Simulation summary

1. cubic Hf6In2N (Fm-3m): r2SCAN meta-GGA (remark: the magnetic order is undecided) maximum magnetic moment on an individual atom 0.04 μ_B, magnetisation μ_0M 0.05 T, magnitude of the spin polarization at the Fermi level 33 %, energy of the lowest non-ferromagnetic order relative to the ferromagnetic state 1 meV per magnetic atom
2. cubic Ba2FeWO6 (Fm-3m): r2SCAN meta-GGA maximum magnetic moment on an individual atom 3.65 μ_B, magnetisation μ_0M 0.35 T, magnitude of the spin polarization at the Fermi level 100 %; vs experiment: Ba2FeWO6 (I4/m): ordered moment 3.49 μB (for Fe, 10 K, neutron powder diffraction)
3. orthorhombic CuMg2O3 (Immm): r2SCAN+U maximum magnetic moment on an individual atom 0.68 μ_B, magnetisation μ_0M 0.00 T, energy of the lowest non-ferromagnetic order relative to the ferromagnetic state -113 meV per magnetic atom
4. FeTa2O6 (P42/mnm): r2SCAN meta-GGA maximum magnetic moment on an individual atom 3.46 μ_B, magnetisation μ_0M 0.00 T, energy of the lowest non-ferromagnetic order relative to the ferromagnetic state -3 meV per magnetic atom; vs experiment: ordered moment 4.08 μB (for Fe)
5. cubic spinel cobalt ferrite: r2SCAN meta-GGA maximum magnetic moment on an individual atom 3.86 μ_B, magnetisation μ_0M 1.08 T, magnitude of the spin polarization at the Fermi level 10 %, energy of the lowest non-ferromagnetic order relative to the ferromagnetic state -145 meV per magnetic atom; vs experiment: saturation magnetisation 0.534 T (spinel, 298 K)
6. tetragonal NiFe2O4 (diiron nickel tetraoxide) (P4_122): r2SCAN+U maximum magnetic moment on an individual atom 3.94 μ_B, magnetisation μ_0M 0.32 T, energy of the lowest non-ferromagnetic order relative to the ferromagnetic state -208 meV per magnetic atom; vs experiment: NiFe2O4 (Fd-3m): ordered moment 4.73 μB (for Fe, octahedral site, neutron diffraction); NiFe2O4 (spinel, Fd-3m): saturation magnetisation 0.339 T (298 K)
7. cubic Sc6In2O (Fm-3m): r2SCAN meta-GGA maximum magnetic moment on an individual atom 0.30 μ_B, magnetisation μ_0M 0.24 T, magnitude of the spin polarization at the Fermi level 74 %, energy of the lowest non-ferromagnetic order relative to the ferromagnetic state 18 meV per magnetic atom
8. hexagonal Cs6HfS4 (P6_3mc): r2SCAN+rVV10 maximum magnetic moment on an individual atom 0.05 μ_B, magnetisation μ_0M 0.00 T, magnitude of the spin polarization at the Fermi level 0.00 %
9. Ba3InN (C2/m): r2SCAN meta-GGA maximum magnetic moment on an individual atom 0.54 μ_B, magnetisation μ_0M 0.00 T, magnitude of the spin polarization at the Fermi level 0.00 %, energy of the lowest non-ferromagnetic order relative to the ferromagnetic state -51 meV per magnetic atom
10. Fe14CoGe (Cmmm): r2SCAN meta-GGA maximum magnetic moment on an individual atom 2.82 μ_B, magnetisation μ_0M 2.39 T, magnitude of the spin polarization at the Fermi level 39 %, energy of the lowest non-ferromagnetic order relative to the ferromagnetic state 98 meV per magnetic atom
11. cubic Mn2PdS4 (Fd-3m): r2SCAN meta-GGA maximum magnetic moment on an individual atom 3.41 μ_B, magnetisation μ_0M 0.57 T, magnitude of the spin polarization at the Fermi level 77 %, energy of the lowest non-ferromagnetic order relative to the ferromagnetic state 51 meV per magnetic atom
12. monoclinic GdCuS2 (P2_1/c): r2SCAN meta-GGA (remark: the magnetic order is undecided) maximum magnetic moment on an individual atom 6.97 μ_B, magnetisation μ_0M 0.00 T, energy of the lowest non-ferromagnetic order relative to the ferromagnetic state -1 meV per magnetic atom
13. YMnFeO5 (Pbam): r2SCAN+U maximum magnetic moment on an individual atom 3.83 μ_B, magnetisation μ_0M 0.26 T, energy of the lowest non-ferromagnetic order relative to the ferromagnetic state -44 meV per magnetic atom
14. Mn (Im-3m): r2SCAN+rVV10 maximum magnetic moment on an individual atom 3.81 μ_B, magnetisation μ_0M 0.00 T, magnitude of the spin polarization at the Fermi level 0.00 %, energy of the lowest non-ferromagnetic order relative to the ferromagnetic state -268 meV per magnetic atom; vs experiment: Mn (I-43m): ordered moment 0.2 μB (for Mn)
15. orthorhombic LiNiPO4 (lithium nickel phosphate) (Cmcm): r2SCAN+U maximum magnetic moment on an individual atom 1.73 μ_B, magnetisation μ_0M 0.00 T, energy of the lowest non-ferromagnetic order relative to the ferromagnetic state -7 meV per magnetic atom; vs experiment: LiNiPO4 (olivine, Pnma): ordered moment 2.2 μB (for Ni)
16. trigonal Fe6Ga2Al (P-3m1): r2SCAN meta-GGA maximum magnetic moment on an individual atom 2.76 μ_B, magnetisation μ_0M 1.56 T, magnitude of the spin polarization at the Fermi level 36 %, energy of the lowest non-ferromagnetic order relative to the ferromagnetic state 40 meV per magnetic atom
17. monoclinic Sr3CuMnO6 (C2/c): r2SCAN+U maximum magnetic moment on an individual atom 2.62 μ_B, magnetisation μ_0M 0.00 T, energy of the lowest non-ferromagnetic order relative to the ferromagnetic state -6 meV per magnetic atom
18. Li2NiTi4O4(PO4)4 (P-1): r2SCAN+U (remark: the magnetic order is undecided) maximum magnetic moment on an individual atom 1.71 μ_B, magnetisation μ_0M 0.07 T, energy of the lowest non-ferromagnetic order relative to the ferromagnetic state 0.0 meV per magnetic atom
19. tetragonal Fe5B3 (I4/mcm): r2SCAN meta-GGA maximum magnetic moment on an individual atom 2.42 μ_B, magnetisation μ_0M 1.88 T, magnitude of the spin polarization at the Fermi level 21 %, energy of the lowest non-ferromagnetic order relative to the ferromagnetic state 103 meV per magnetic atom
20. tetragonal Ti3Te2 (I4/mmm): r2SCAN+D4 maximum magnetic moment on an individual atom 0.95 μ_B, magnetisation μ_0M 0.00 T, magnitude of the spin polarization at the Fermi level 0.00 %, energy of the lowest non-ferromagnetic order relative to the ferromagnetic state -48 meV per magnetic atom
21. KBa2O (Cmme): r2SCAN+rVV10 (remark: the magnetic order is undecided) maximum magnetic moment on an individual atom 0.04 μ_B, magnetisation μ_0M 0.01 T, magnitude of the spin polarization at the Fermi level 13 %
22. hexagonal Zr3Co3Sb3H2 (P-62m): r2SCAN meta-GGA maximum magnetic moment on an individual atom 1.29 μ_B, magnetisation μ_0M 0.15 T, magnitude of the spin polarization at the Fermi level 87 %, energy of the lowest non-ferromagnetic order relative to the ferromagnetic state 88 meV per magnetic atom
23. tetragonal Fe4CoB2P (I4/mcm): r2SCAN meta-GGA maximum magnetic moment on an individual atom 2.12 μ_B, magnetisation μ_0M 1.44 T, magnitude of the spin polarization at the Fermi level 54 %, energy of the lowest non-ferromagnetic order relative to the ferromagnetic state 6 meV per magnetic atom; vs experiment: Fe4CoB2P (alloy, tetragonal Cr5B3 type, I4/mcm): saturation moment per atom 0.8387 μB (5 K, SQUID magnetometry)
24. ilmenite-type ZnMnO3: r2SCAN+U maximum magnetic moment on an individual atom 2.65 μ_B, magnetisation μ_0M 0.72 T, energy of the lowest non-ferromagnetic order relative to the ferromagnetic state 5 meV per magnetic atom